formula  symmetry  system  experimental value  method  volume [Å³ per atom]
ScOF (scandium oxyfluoride)  R-3m  -  ScOF (P21/c): volume = 11.46 Å³/atom (diffraction)  DFT-PBEsol  10.7
FeGaI6  Cm  at 0.5 GPa  -  MACE-MPA-0+D3(BJ) (machine-learned potential)  38.4